1. 2H-GaP, (10-10) surface, film 10.0 angstroms in thickness: PBEsol+SOC CBM depth below vacuum 3.9 eV; vs experiment: GaP (cubic, F-43m): electron affinity = 3.8 eV
2. MoSeTe, sheet: PBE (remark: doubtful) CBM depth below vacuum 4.2 eV
3. Li2SnN2 [P-3m1], (11-20) surface, 9.8 Å film: PBEsol CBM depth below vacuum 3.6 eV
4. orthorhombic GeSi2 [Imm2, no. 44], (0 1 0) surface, H-capped slab of thickness 11.8 Å: PBE CBM depth below vacuum 3.6 eV
5. InGaSSe, Mg substituting for In in a sheet, 1 in 9: PBE (remark: doubtful) CBM depth below vacuum 5.7 eV
6. rock-salt SnSe [Fm-3m], (001) surface, 6.0 Å film: PBE CBM depth below vacuum 3.4 eV; vs experiment: SnSe (orthorhombic (GeS-type, Pnma)): electron affinity = 4.03 eV ((100) face, photoemission plus optical absorption)
7. CuAlTe2 [I-42d], (110) surface, 10.8 Å film: PBEsol+D3 CBM depth below vacuum 4.1 eV
8. orthorhombic NiSrO2 [Cmcm, no. 63], (0 0 1) surface, film 7.4 angstroms in thickness: PBEsol CBM depth below vacuum 3.2 eV
9. wurtzite Si0.5Ge0.5 [P63mc, no. 186], (11-20) surface, H-capped slab of thickness 11.9 Å: PBE CBM depth below vacuum 3.4 eV
10. ordered HfSe0.25S1.75, ultrathin sheet: PBE CBM depth below vacuum 5.1 eV
11. ordered W0.5Mo0.5S2, indium substitutional on molybdenum (In_Mo) in a sheet, in-plane strain ε_xx = ε_yy = +1%, 16.7% In: HSE06@PBE (remark: doubtful) CBM depth below vacuum 4.9 eV
12. fluorite CdF2 [Fm-3m, no. 225], (1 1 1) surface, film 15.9 angstroms in thickness: PBE CBM depth below vacuum 5.3 eV; vs experiment: CdF2 (fluorite, Fm-3m): electron affinity = 4 eV (single crystal, photoemission yield)